First-principles data

| Crystal | Space group | Case | Theory | Remark | Result | measured |
|---|---|---|---|---|---|---|
| U2BC | C2/m | - | DFT (r2SCAN) | - | formation energy per atom -0.34 eV per atom | - |
| Fe₃Te | Immm | - | r2SCAN+rVV10 | the magnetic order is undecided | largest site-resolved magnetic moment 2.98 μ_B; spontaneous magnetization 1.39 T; magnitude of the spin polarisation of the Fermi-level density of states 14 %; energy advantage of parallel spin alignment over the best alternative arrangement 1 meV per magnetic atom | - |
| Ba₂CuReO₆ | C2/c | no spin | DFT (r2SCAN) | - | density ρ 7.51 g/cm³; E_coh 5.50 eV per atom | - |
| NaBaGaH₆ | P3m1 | no spin | DFT (r2SCAN) | - | formation energy per atom -0.27 eV per atom | - |
| CsCuZnSe₂ | Cccm | - | r2SCAN+rVV10 | - | magnetic moment 0.00 μB/atom | - |
| potassium thioantimonite (K₃SbS₃) | R3c | - | DFT (r2SCAN) | - | magnetic moment 0.00 μB/atom | - |
| CoRh₂Pt₂ | I4/mmm | - | DFT (r2SCAN) | - | calculated band gap E_g 0.00 eV | - |
| caesium lithium sulphate (CsLiSO₄) | P6₃ | - | r2SCAN0 | - | formation energy per atom -2.09 eV per atom | - |
| MgRu₂Si₂ | I4/mmm | - | DFT (r2SCAN) | - | magnetic moment 0.00 μB/atom | - |
| FeF3 | C2221 | - | r2SCAN+U | - | V/N 14.6 Å³/atom | FeF3 (R-3c): volume 12.98 Å³/atom (diffraction) |
| CsAgFeF6 | C2/c | - | r2SCAN+U | - | maximal altermagnetic spin-splitting energy 0.19 eV; average altermagnetic (AM) splitting of opposite-spin bands 0.050 eV; energy by which the lowest altermagnetic ordering is favored over its best non-AM competitor 44.0 meV per magnetic atom | - |
| SrIn2Se4 | Cccm | - | r2SCAN+rVV10 | - | magnetic moment 0.00 μB/atom | - |